{"compound": "SrPb₅Te₆", "space_group": "#12", "system": "biaxial ε∥ = -3%, (001) plane", "method": "HSE", "unit-cell edge length a [Å]": 7.786, "b-axis lattice constant [Å]": 13.49, "c [Å]": 8.224, "density ρ [g/cm³]": 7.657, "mean nearest-neighbour distance [Å]": 3.229, "shortest bond length from Sr to its first coordination sphere [Å]": 3.275}
{"compound": "Cs₂UO₄ (cesium uranate)", "space_group": "#65", "method": "HSE", "unit-cell edge length a [Å]": 9.308, "b-axis lattice constant [Å]": 11.31, "c [Å]": 3.573, "density ρ [g/cm³]": 5.011, "mean nearest-neighbour distance [Å]": 2.299, "shortest bond length from Cs to its first coordination sphere [Å]": 3.006, "experiment": "Cs2UO4 (tetragonal, I4/mmm): density 6.6 g/cm³ (298 K)"}
{"compound": "In₃Ga₃P₅As", "space_group": "#156", "system": "+1% uniaxial strain parallel to [11̄00]", "method": "r²SCAN", "unit-cell edge length a [Å]": 4.067, "c [Å]": 19.82, "density ρ [g/cm³]": 4.613, "mean nearest-neighbour distance [Å]": 2.427, "shortest bond length from P to its first coordination sphere [Å]": 2.353, "first-shell P bond distance (max.) [Å]": 2.557}
{"compound": "C₆H₁₂AgN₂O₈", "space_group": "#2", "system": "under 8 GPa", "method": "r2SCAN+D3(BJ)", "unit-cell edge length a [Å]": 4.358, "b-axis lattice constant [Å]": 5.892, "c [Å]": 8.846, "density ρ [g/cm³]": 2.737, "mean nearest-neighbour distance [Å]": 1.157, "shortest bond length from H to its first coordination sphere [Å]": 0.978}
{"compound": "beta-dichromium nitride", "method": "r²SCAN", "unit-cell edge length a [Å]": 4.763, "c [Å]": 4.383, "density ρ [g/cm³]": 6.826, "mean nearest-neighbour distance [Å]": 1.914, "shortest bond length from N to its first coordination sphere [Å]": 1.908, "first-shell N bond distance (max.) [Å]": 1.936, "experiment": "a = 4.759, c = 4.438 Å (hexagonal close-packed, N superlattice, Cr-rich end of homogeneity range), density 6.51 g/cm³ (hexagonal, theoretical density)"}
{"compound": "BaSrTiRuO6", "space_group": "F-43m", "system": "+4.5% uniaxial strain along [111]", "method": "r²SCAN", "unit-cell edge length a [Å]": 7.978, "density ρ [g/cm³]": 6.159, "mean nearest-neighbour distance [Å]": 2.142, "shortest bond length from Ti to its first coordination sphere [Å]": 1.983, "first-shell Ti bond distance (max.) [Å]": 1.983, "average Poisson strain [%]": -1.125}
{"compound": "MnCo₃Al₂", "space_group": "#164", "system": "+1.5% uniaxial strain parallel to [0001]", "method": "GGA-PBEsol", "unit-cell edge length a [Å]": 3.970, "c [Å]": 9.917, "density ρ [g/cm³]": 7.011, "mean nearest-neighbour distance [Å]": 2.434, "shortest bond length from Co to its first coordination sphere [Å]": 2.430, "first-shell Co bond distance (max.) [Å]": 2.516}
{"compound": "MgV2O2F8", "space_group": "C2/m", "system": "at 1 GPa", "method": "rev-vdW-DF2", "unit-cell edge length a [Å]": 8.434, "b-axis lattice constant [Å]": 6.427, "c [Å]": 7.332, "density ρ [g/cm³]": 2.897, "mean nearest-neighbour distance [Å]": 1.768}
{"compound": "C7H7NO2S4", "space_group": "P21/c", "method": "r2SCAN+D3(BJ)", "unit-cell edge length a [Å]": 6.230, "b-axis lattice constant [Å]": 3.956, "c [Å]": 40.28, "density ρ [g/cm³]": 1.776, "mean nearest-neighbour distance [Å]": 1.258, "conventional unit-cell parameter β [deg]": 90.55, "experiment": "a = 6.239, b = 3.993, c = 40.372 Å (100 K, synchrotron powder X-ray diffraction, on the paper's own axes)"}
{"compound": "Pd₂NiSi₄", "space_group": "#12", "method": "r²SCAN", "unit-cell edge length a [Å]": 6.429, "b-axis lattice constant [Å]": 3.712, "c [Å]": 8.937, "density ρ [g/cm³]": 6.157, "mean nearest-neighbour distance [Å]": 2.393, "conventional unit-cell parameter β [deg]": 103.9}
{"compound": "Sn₂BiScSe₂S₃", "space_group": "#8", "method": "HSE", "unit-cell edge length a [Å]": 12.94, "b-axis lattice constant [Å]": 5.724, "c [Å]": 9.247, "density ρ [g/cm³]": 5.083, "mean nearest-neighbour distance [Å]": 2.621, "conventional unit-cell parameter β [deg]": 134.7}
{"compound": "CoCuAuNi₂", "space_group": "#99", "system": "biaxial ε∥ = +1.6%, (001) plane", "method": "GGA-PBEsol", "unit-cell edge length a [Å]": 2.692, "c [Å]": 16.59, "density ρ [g/cm³]": 12.07, "mean nearest-neighbour distance [Å]": 2.483, "shortest bond length from Au to its first coordination sphere [Å]": 2.661, "first-shell Au bond distance (max.) [Å]": 2.705}
{"compound": "Nb₂Sn₃Pb", "space_group": "#43", "method": "r²SCAN", "unit-cell edge length a [Å]": 5.689, "b-axis lattice constant [Å]": 19.50, "c [Å]": 9.938, "density ρ [g/cm³]": 9.028, "mean nearest-neighbour distance [Å]": 2.911}
{"compound": "PbTe (lead telluride)", "space_group": "#194", "method": "r²SCAN", "unit-cell edge length a [Å]": 4.542, "c [Å]": 7.930, "density ρ [g/cm³]": 7.847, "mean nearest-neighbour distance [Å]": 3.288, "experiment": "PbTe (Fm-3m): density 8.16 g/cm³ (300 K)"}
{"compound": "PdSn", "space_group": "#62", "method": "r²SCAN", "unit-cell edge length a [Å]": 6.151, "b-axis lattice constant [Å]": 3.914, "c [Å]": 6.486, "density ρ [g/cm³]": 9.576, "mean nearest-neighbour distance [Å]": 2.667, "shortest bond length from Sn to its first coordination sphere [Å]": 2.667, "experiment": "a = 6.13, b = 3.87, c = 6.32 Å (diffraction, on the paper's own axes)"}
{"compound": "Rh2Pd3", "space_group": "R-3m", "method": "r²SCAN", "unit-cell edge length a [Å]": 2.740, "c [Å]": 33.41, "density ρ [g/cm³]": 12.04, "mean nearest-neighbour distance [Å]": 2.693, "shortest bond length from Pd to its first coordination sphere [Å]": 2.733, "first-shell Pd bond distance (max.) [Å]": 2.784}
{"compound": "Pd₄AuCuSn₄", "space_group": "#6", "system": "+3.6% uniaxial strain parallel to [010]", "method": "r²SCAN", "unit-cell edge length a [Å]": 5.497, "b-axis lattice constant [Å]": 4.619, "c [Å]": 7.547, "density ρ [g/cm³]": 10.06, "mean nearest-neighbour distance [Å]": 2.650, "shortest bond length from Pd to its first coordination sphere [Å]": 2.568}
{"compound": "V₁₀NbW", "space_group": "#12", "system": "ordered variant in C2/m", "method": "r²SCAN", "unit-cell edge length a [Å]": 8.574, "b-axis lattice constant [Å]": 6.063, "c [Å]": 6.757, "density ρ [g/cm³]": 7.835, "mean nearest-neighbour distance [Å]": 2.553}
{"compound": "Al5Ga3N8", "space_group": "C222", "method": "HSE", "unit-cell edge length a [Å]": 5.800, "b-axis lattice constant [Å]": 8.217, "c [Å]": 5.801, "density ρ [g/cm³]": 5.479, "mean nearest-neighbour distance [Å]": 2.025, "shortest bond length from Ga to its first coordination sphere [Å]": 2.046}
{"compound": "Ca₃YNP₂", "space_group": "#71", "method": "r²SCAN", "unit-cell edge length a [Å]": 4.564, "b-axis lattice constant [Å]": 4.596, "c [Å]": 14.87, "density ρ [g/cm³]": 3.036, "mean nearest-neighbour distance [Å]": 2.535, "shortest bond length from N to its first coordination sphere [Å]": 2.282}
{"compound": "TaVAl₆", "space_group": "#123", "method": "r²SCAN", "unit-cell edge length a [Å]": 3.792, "c [Å]": 8.368, "density ρ [g/cm³]": 5.434, "mean nearest-neighbour distance [Å]": 2.681}
{"compound": "Sc₅CoGa₄", "space_group": "#123", "system": "biaxial ε∥ = -1%, (001) plane", "method": "GGA-PBEsol", "unit-cell edge length a [Å]": 3.170, "c [Å]": 17.29, "density ρ [g/cm³]": 5.379, "mean nearest-neighbour distance [Å]": 2.814, "shortest bond length from Ga to its first coordination sphere [Å]": 2.862, "first-shell Ga bond distance (max.) [Å]": 3.596}
{"compound": "AlSb (aluminum antimonide)", "space_group": "#166", "method": "r²SCAN", "unit-cell edge length a [Å]": 3.253, "c [Å]": 14.79, "density ρ [g/cm³]": 5.470, "mean nearest-neighbour distance [Å]": 3.098, "shortest bond length from Al to its first coordination sphere [Å]": 3.098, "first-shell Al bond distance (max.) [Å]": 3.253, "experiment": "AlSb (F-43m): density 4.26 g/cm³ (300 K)"}
{"compound": "Ta₈Hg", "space_group": "#139", "system": "+2.4% uniaxial strain parallel to [110]", "method": "r²SCAN", "unit-cell edge length a [Å]": 9.853, "c [Å]": 3.423, "density ρ [g/cm³]": 16.48, "mean nearest-neighbour distance [Å]": 2.832, "shortest bond length from Hg to its first coordination sphere [Å]": 2.904, "first-shell Hg bond distance (max.) [Å]": 3.423}